- Mo3B (Cmcm): DFT (PBE) bulk modulus 272 GPa
- tetragonal KLaHf2S6 (P4/mmm): MACE-MPA-0 (machine-learned potential) (remark: doubtful: the cell is unstable against strain in DFT) bulk modulus 66 GPa
- PbSnO2Te (I4mm): SevenNet-l3i5 (machine-learned potential) bulk modulus 44 GPa
- hexagonal LaNi3B2 (P6/mmm): MACE-MPA-0 (machine-learned potential) bulk modulus 179 GPa
- cubic K2CuAsCl6 (Fm-3m): rev-vdW-DF2 bulk modulus 37 GPa
- orthorhombic lithium orthosilicate (Li4SiO4) (Cmcm): DFT (PBEsol) bulk modulus 95 GPa
- ε-indium monoselenide: revPBE+D3 bulk modulus 34 GPa; vs experiment: InSe (phase not stated): bulk modulus = 24 GPa
- rock-salt ScN (Fm-3m): PET-OMAD-S (machine-learned potential) bulk modulus 194 GPa; vs experiment: bulk modulus = 221 GPa (powder, synchrotron XRD in a diamond anvil cell to 53.9 GPa)
- tetragonal GaIn2SbAs2 (I-4m2): PET-MAD-S 1.6+D3(BJ) (machine-learned potential) bulk modulus 55 GPa
- monoclinic CoPt2RuSi4 (Pm): SevenNet-0 (machine-learned potential) bulk modulus 149 GPa
- Li4AsH (I41/a): WC bulk modulus 29 GPa
- hexagonal gallium phosphide (GaP) (P6_3mc), on the lattice of InP: PET-OMat-S (machine-learned potential) bulk modulus 18 GPa; vs experiment: unstrained GaP (F-43m): bulk modulus = 88.7 GPa